Calculated properties

We ran HSE06 hybrid DFT on Ba2PbO3 (Immm) and found that its theoretical band gap is 3.01 eV.

When RbSbTe2 (R-3m) is calculated with derived from perturbation theory for the dielectric response (r²SCAN), the largest principal refractive index is 3.78 and the mean Born charge of Sb is 5.28 e.

When ordered SnTe$_{0.5}$Se$_{0.5}$ (P2$_{1}$/m, no. 11) (gap: G0W0, wavelength: 1064, thickness: 500) is calculated with r2SCAN meta-GGA, the theoretical Kane energy of the transition across the least direct gap is 0.82 eV.

We ran r2SCAN meta-GGA on Cu$_{2}$ZnSnS$_{4}$ (I$\bar{4}$, no. 82) and found that its density-of-states mass of the electrons is 0.13 mₑ, its electron mass in the lightest direction is 0.14 mₑ, its electron mass in the heaviest direction is 0.14 mₑ, its electrons' distance to the next band at their edge is 1.67 eV, its density-of-states mass of the holes is 1.12 mₑ and its hole mass in the lightest direction is 0.77 mₑ.

We ran r2SCAN meta-GGA on Cs$_{2}$TlI$_{3}$ (P$\bar{3}$m1, no. 164) and found that its energy above competing phases is 26 meV/atom.

When Ni$_{2}$Po$_{2}$I (R$\bar{3}$m, no. 166) is calculated with r²SCAN, from the Fermi surface, the mean plasma frequency is 3.51 eV.

We ran DFT (PBEsol) on BaPt$_{2}$Al$_{2}$ (P4/nmm, no. 129) and found that its density is 9.44 g/cm³ and its states at Fermi level is 0.55 per eV per atom.

We ran r²SCAN+rVV10 on SrGa2Ge2 (I4/mmm) and found that its net moment is 0.00 μB per atom.

When WFeSi (F-43m) (temperature: 300) is calculated with Boltzmann equation in PET-MAD, on a structure that the potential relaxed and DFT didn't, the share of the lattice thermal conductivity that is tunnelling between modes at 300 K by the Boltzmann equation in a learned potential is 0.0 %, the share of the heat-carrying phonons' scattering that is by four-phonon collisions at 300 K by the Boltzmann equation in a learned potential is 3 % and the free path beyond which half of the heat is carried at 300 K by the Boltzmann equation in a learned potential is 154.3 nm.

When LiMnAs (P4/nmm, no. 129) is calculated with r²SCAN+rVV10, the theoretical band gap is 0.79 eV.

We ran HSE06 hybrid DFT on Mg$_{3}$GaN$_{3}$ (R3m, no. 160) and found that its volume is 12.1 Å³ per atom.

When Li2BiSe2Br (P-3m1) is calculated with DFT (PBEsol), the density is 5.66 g/cm³.

When MnSbS$_{2}$Cl (Pnma, no. 62) is calculated with r²SCAN+rVV10, averaged at 300 K, the mean hole mass is 2.44 mₑ.

We ran r²SCAN, of the electrons alone, at long wavelengths on YCuTe$_{2}$ (P3m1, no. 156) and found that its refractive index is 3.255 and its birefringence is 0.036.

We ran r2SCAN meta-GGA on GaBAs2 (I-42d) and found that its energy of formation is -0.17 eV per atom.

When BaPbTi2O6 (R3m) is calculated with r2SCAN meta-GGA, the density is 6.96 g/cm³, the energy above competing phases is 8 meV/atom and the cohesive energy is 6.09 eV/atom.

When In$_{4}$Te$_{4}$SeS (Pc, no. 7) is calculated with HSE06 hybrid DFT, the theoretical band gap is 1.80 eV.

When Ra7BaPt (I4mm) is calculated with r²SCAN with the coupling to phonons, the Sommerfeld coefficient γ in r2SCAN is 15.83 mJ/(mol K²).

We ran HSE06 hybrid DFT on SrTa$_{2}$O$_{6}$ (P4/mmm, no. 123) and found that its energy of formation is -3.10 eV per atom.

When NbSe$_{2}$I$_{2}$ (C2/m, no. 12) is calculated with r²SCAN+rVV10, the theoretical band gap is 1.30 eV.

We ran r²SCAN+rVV10 on Zn$_{2}$Sn$_{2}$SbP$_{3}$ (Pmm2, no. 25) and found that its volume is 24.3 Å³ per atom.

We ran r²SCAN+rVV10 on CaI$_{2}$ (Fd$\bar{3}$m, no. 227) and found that its energy of formation is -1.84 eV per atom. In experiments on CaI2 (P-3m1), the formation enthalpy is -533.5 kJ/mol (single crystal, 298 K).

When KNaRhH$_{5}$ (Pmmm, no. 47) is calculated with r2SCAN meta-GGA, the net moment is 0.00 μB per atom.

When PbPdO2 (Imma) is calculated with HSE06 hybrid DFT, the volume is 15.2 Å³ per atom. In the lab, it shows a volume of 15.05 Å³/atom (diffraction).